With PBE0@PBE, we obtain for hexagonal RbCa4AsO3 (P-6m2, No. 187) a calculated energy gap of 2.8 eV. With HSE06@PBE, we obtain for Al4B4N7As (Pmm2) a calculated energy gap of 2.2 eV. As measured, ReSSe (alloy, P-1) has an optical gap of 1.39 eV (exciton peak in optical absorption). Calculations on rhombohedral ReSSe (R3m, No. 160) with LDA (VWN) yield a calculated energy gap of 0.0 eV. With TPSS, we obtain for Al5Co2MnPtAu (Pm) (on the lattice of Al5Co2MnPtNi) a calculated energy gap of 0.0 eV. Calculations on CrFeCoAg (F-43m) with DFT-LDA yield a calculated energy gap of 0.0 eV. Experiment gives unstrained YN (Fm-3m) a band gap of 1.5 eV. With r2SCAN meta-GGA, we obtain for B1 yttrium nitride (-1.5% strain applied along the [110] axis) a calculated energy gap of 0.5 eV. With SCAN, we obtain for orthorhombic ordered Ga0.5Al0.5As0.5Sb0.5 (Pmm2, No. 25) a calculated energy gap of 0.3 eV. When AlSb (F-43m) is measured, the band gap is 1.65 eV (indirect). Calculations on cubic aluminum antimonide (AlSb) (F-43m, No. 216) with GW (G₀W₀@PBE) yield a calculated energy gap of 1.7 eV. With DFT (PBE), we obtain for tetragonal ordered SrZr0.5Ti0.5O3 (I4/m, No. 87) (-1.5% (110) biaxial strain) a calculated energy gap of 2.7 eV. Measurements on GaN (phase not stated) find a band gap of 3.5 eV (300 K, direct, approximate). With MS2, we obtain for rocksalt gallium nitride a calculated energy gap of 0.9 eV. Calculations on rhombohedral ordered Sc0.5In0.5N (R-3m, No. 166) (+2% (11-20) biaxial strain) with HSE06+SOC yield a calculated energy gap of 2.9 eV. In the lab, unstrained ThCoGa4 (Cmcm) shows a band gap of 0 eV (metallic, no gap). With DFT (PBEsol), we obtain for orthorhombic ThCoGa4 (Cmcm, No. 63) (-1.5% strain applied along the [001] axis) a calculated energy gap of 0.0 eV. With BLYP, we obtain for a sheet of HfMoS4 (at the lattice parameters of WMoS4) a calculated energy gap of 0.0 eV. In experiments on unstrained BaZr0.5Ti0.5O3 (alloy, Pm-3m), the band gap is 3.3 eV (diffuse reflectance). Calculations on cubic ordered BaZr0.5Ti0.5O3 (Fm-3m, No. 225) (+4.5% (001) biaxial strain) with DFT (PBEsol) yield a calculated energy gap of 2.0 eV. Calculations on CSi5N8 (R-3m) with GFN1-xTB (tight binding) yield a calculated energy gap of 0.6 eV. In the lab, W0.5Mo0.5SSe (alloy, P63/mmc) shows an optical gap of 1.74 eV (nanostructure, UV-Vis absorbance). Calculations on monoclinic ordered W0.5Mo0.5SSe (Pm, No. 6) (+3% (001) biaxial strain, out-of-plane dimension fixed) with HSE06@PBE yield a calculated energy gap of 0.8 eV. Calculations on SnGe5N8 (R-3m) (-2.4% biaxial strain in the (11-20) plane, other dimensions held) with HSE06@PBE yield a calculated energy gap of 2.9 eV. Calculations on fluorite-type cobalt disilicide (+1.6% (001) biaxial strain, out-of-plane dimension fixed) with vdW-DF2 yield a calculated energy gap of 0.0 eV. With HSE06@PBE, we obtain for trigonal In3Ga2AlP6 (P3m1, No. 156) (-1.2% (0001) biaxial strain) a calculated energy gap of 1.6 eV. Calculations on monoclinic sodium zinc orthosilicate (Na2ZnSiO4) (Pc, No. 7) (+1.2% (001) biaxial strain) with HSE06@PBE yield a calculated energy gap of 5.1 eV. With PBEsol+SOC, we obtain for Al3PAs2 (Imm2) a calculated energy gap of 1.2 eV. With HSE06@PBE, we obtain for rhombohedral ordered ZnSn0.5Ge0.5O3 (R3, No. 146) (+0.8% (0001) biaxial strain) a calculated energy gap of 3.1 eV. With PBE0@PBE, we obtain for monoclinic ordered Cs0.5Rb0.5Ga3 (Cm, No. 8) (remark: doubtful: the k-points may have missed a band edge, or a crossing of bands) a calculated energy gap of 1.1 eV. Experimentally, unstrained La2O3 (P-3m1) has a band gap of 5.5 eV. Calculations on hexagonal La2O3 (P-3m1) (+1% biaxial strain in the (0001) plane) with HSE06 hybrid DFT yield a calculated energy gap of 5.2 eV. With DFT (PBE), we obtain for tetragonal Pd5InAs (P4/mmm, No. 123) (-1% (001) biaxial strain) a calculated energy gap of 0.0 eV. Calculations on hexagonal Li6FePb2 (P-62m, No. 189) with DFT (PBE) yield a calculated energy gap of 0.0 eV. Calculations on monoclinic GeSi2O6 (C2, No. 5) (+2.4% [100] uniaxial strain, lateral dimensions fixed) with DFT-LDA yield a calculated energy gap of 5.1 eV. With r2SCAN meta-GGA, we obtain for Pt2Bi3 (P63/mmc) a calculated energy gap of 0.0 eV. Calculations on orthorhombic Mg2CrMoO8 (Amm2, No. 38) (-2.25% [100] uniaxial strain, lateral dimensions fixed) with DFT (PBEsol) yield a calculated energy gap of 2.6 eV. Calculations on In4GaP4As (Cm) (-2% biaxial strain in the (001) plane) with HSE06@PBE (remark: doubtful: the k-mesh, or the interpolation on it, may be too coarse) yield a calculated energy gap of 1.2 eV. With HSE06 hybrid DFT, we obtain for a sheet of ordered Sn0.5Ge0.5Se (+4.5% equibiaxial in-plane strain) a calculated energy gap of 1.9 eV. With GW (G₀W₀@PBE), we obtain for rhombohedral GaSc3O6 (R3, No. 146) (+1% (0001) biaxial strain) a calculated energy gap of 6.3 eV.